Calculated properties

Zn3Po2Se (Cc) by r²SCAN+rVV10 -> V/N 27.9 A^3/atom
Cs2InP (Amm2) by r²SCAN+rVV10 -> V/N 40.6 A^3/atom
CdCuLiF6 (P-31c) by DFT-r2SCAN -> V/N 11.7 A^3/atom
Pt2PdLa4 (C2/m) by DFT-r2SCAN -> V/N 30.1 A^3/atom
Na2HgNiF7 (Imma) by r²SCAN+U -> V/N 13.1 A^3/atom
In3YBr6 (P21/c) by r²SCAN+rVV10 -> V/N 33.9 A^3/atom
Sc2NS (R-3m) by DFT-r2SCAN -> V/N 14.3 A^3/atom
Sr2Sn3Ge (Imm2) by DFT-r2SCAN -> V/N 31.6 A^3/atom
BiPb2F11 (Ibam) by DFT-r2SCAN -> V/N 15.7 A^3/atom
RhHfP (P21/m) by DFT-r2SCAN -> V/N 15.0 A^3/atom
Mo4GaSe8 (Imm2) by DFT-r2SCAN -> V/N 20.7 A^3/atom [experiment: volume 20.20 Å³/atom (40 K, diffraction)]
MnRb2Te2 (Ibam) by r²SCAN+rVV10 -> V/N 38.7 A^3/atom [experiment: volume 39.08 Å³/atom (diffraction)]